Compound  Symmetry  Case  Method  Average volume per atom [Å^3/atom]  expt.
gamma''-NbNi3  I4/mmm  +2% uniaxial strain along [001]  DFT (LDA)  11.8  unstrained NbNi3 (I4/mmm): volume = 12.14 Å³/atom (diffraction)